Formula	Symmetry	System	Theory	Remark	Result	observed
tetragonal TaWC2	P4/mmm, No. 123	-	GGA-PBE	-	lattice constant a 3.128 Å; unit-cell edge length c 4.440 Å; ρ_calc 14.86 g/cc; nearest-neighbor distance averaged over all atoms 2.212 Å	-
MnCl3 (manganese trichloride)	-	two-dimensional crystal, at the lattice parameters of TiCl3	LDA	-	highest spin moment of any atom 3.514 Bohr magnetons	-
ZrTi2Zn2Sn2	Fmmm	-1% biaxial strain in the (010) plane	PET-OMAD-S (machine-learned potential)	-	V/N 17.6 Å3/atom	-
tetragonal Sc2AlN3	I4/mmm, No. 139	-	PET-MAD-S 1.6 (machine-learned potential)	-	minimum optical phonon frequency ω_min at the Γ point (imaginary modes negative) 82.84 1/cm	-
monoclinic Ga2AlSb3	Cm, No. 8	-	GGA-PBE	-	average Sb-site bond length (4 nearest neighbors) 2.694 Å	-
trigonal ZrS2 (zirconium(IV) sulfide)	P-3m1, No. 164	(0001) biaxial strain, ε = -1.5%	PBE+D3(BJ)	-	strain perpendicular to the (0001) plane 0.552 %	-
2H delafossite silver cobalt oxide	-	+2.25% biaxial (0001) strain at constant perpendicular cell length	GGA-PBEsol	without LO-TO splitting	highest phonon wavenumber at q = 0 (without LO–TO splitting) 617 1/cm	-
tetragonal Sr2NbSnO6	P4/mmm, No. 123	-	optB88-vdW	-	V/N 14.0 Å3/atom	-
orthorhombic KCu2VSe4	Ama2, No. 40	(100) biaxial strain, ε = -1%	GGA-PBE	-	V/N 25.4 Å3/atom	unstrained KCu2VSe4 (Ama2): volume 24.37 Å³/atom (293 K, diffraction)
tetragonal MnFe	P4/mmm, No. 123	+0.8% [001] uniaxial strain	MEAM (force field)	-	energy difference ΔE with respect to the unstrained lattice 0.179 meV per atom; uniaxial stress σ (positive in tension) 0.606 GPa	-
MoWO6	P4mm	+0.75% biaxial strain in the (001) plane	GGA-PBEsol	-	energy difference ΔE with respect to the unstrained lattice 1.958 meV per atom; mean in-plane normal stress in the tension-positive convention 3.248 GPa	-
trigonal SiC (silicon carbide)	P3m1, No. 156	-	PBE+D3(BJ)	doubtful: it includes the strain energy of another functional's geometry	E − E(P63mc) 1.05 meV per atom	-
trigonal HfZrAlN3	P3m1, No. 156	-	MACE-MPA-0 (machine-learned potential)	-	V/N 11.0 Å3/atom	-
orthorhombic Au2Ga2SeTe3	Pmm2, No. 25	pressurized to 4.5 GPa	PBE+D3(BJ)	-	calculated bandgap energy 0.00 eV	-
cubic Mo2CoAl	F-43m, No. 216	-	GGA-PBE	-	ρ_calc 8.181 g/cc; nearest-neighbor distance averaged over all atoms 2.636 Å; lattice constant a 6.087 Å; average Mo-site bond length (8 nearest neighbors) 2.636 Å	-
hexagonal NbSSe	P-6m2, No. 187	+0.5% [1-100] uniaxial strain	PBE+D3(BJ)	doubtful: the differences between the cells may be largely numerical noise or rounding	electronic DOS in a window of about ±0.2 eV centered on the Fermi energy 0.900 states/eV per atom	-
rhombohedral NiZrO3	R-3, No. 148	-	rigid-ion Morse (force field)	-	minimum optical phonon frequency ω_min at the Γ point (imaginary modes negative) 152.4 1/cm	-
Zn2SO	Cm	-	GLLB-SC	-	CBM effective mass 0.21 mₑ	-
monoclinic Mo4Se3Te5	Pm, No. 6	pressurized to 4 GPa	r²SCAN+D3(BJ)	-	V/N 22.1 Å3/atom	-
Al3GaSb4	P-43m	+2% biaxial strain in the (001) plane, other dimensions held	HSE06@PBE	-	calculated bandgap energy 0.85 eV	-
tetragonal ZrHfO4	P4/mmm, No. 123	pressurized to 5 GPa	mBJ	-	calculated bandgap energy 4.78 eV	-
HfO2	Pca21	+3% biaxial strain in the (001) plane	SCAN	-	directional harmonic mean hole mass ⟨1/m_h*⟩⁻¹ 2.187 mₑ; energy difference ΔE with respect to the unstrained lattice 24.62 meV per atom; mean in-plane normal stress in the tension-positive convention 10.86 GPa	-
monoclinic Au3AgSb	P2/m, No. 10	-	PET-OMat-S (machine-learned potential)	-	formation energy from the elements 0.01 eV atom⁻¹	-
Ruddlesden–Popper Ba3Sn2O7	-	-	GGA-PBE	doubtful: it includes the strain energy of another functional's geometry	formation energy from the elements -2.17 eV atom⁻¹	-
orthorhombic MnTa2NbO8	Imm2, No. 44	-	optB88-vdW	not the ground state	electronic DOS in a window of about ±0.4 eV centered on the Fermi energy 0.260 states/eV per atom; spin polarisation of the electronic states near the Fermi level -43.86 %; highest spin moment of any atom 4.169 Bohr magnetons	-
orthorhombic Bi2WO6 (BWO)	Cmce, No. 64	+2% [001] uniaxial strain	GGA-PBEsol	-	lattice constant a 5.327 Å; b lattice parameter 16.52 Å; unit-cell edge length c 5.504 Å; ρ_calc 9.567 g/cc; nearest-neighbor distance averaged over all atoms 2.056 Å; shortest center-to-vertex distance in the O coordination polyhedron 1.889 Å	unstrained Bi2WO6 (Pca21): density 9.5 g/cm³
trigonal InGaP2	P3m1, No. 156	-	GGA-PBE	-	V/N 23.6 Å3/atom	-
monoclinic Ge4SSe3	Pm, No. 6	+1% [010] uniaxial strain	rev-vdW-DF2	-	maximum distance from S to its first-shell neighbors 2.517 Å; ⟨ε_⊥⟩ -0.408 %	-
rhombohedral MgZnTe2	R3m, No. 160	-	GGA-PBEsol	-	V/N 30.6 Å3/atom	-
h-BN	P63/mmc	-2.4% uniaxial strain along [1-100]	LDA	doubtful	directional harmonic mean hole mass ⟨1/m_h*⟩⁻¹ 1.095 mₑ	-
body-centered cubic tungsten	-	-	GGA-PBEsol	-	compression modulus 323 GPa	bulk modulus 310 GPa (bcc, 298 K)
GeSb2SeTe3	-	two-dimensional crystal	revPBE	-	calculated lowest direct band-gap energy E_dir 0.806 eV	-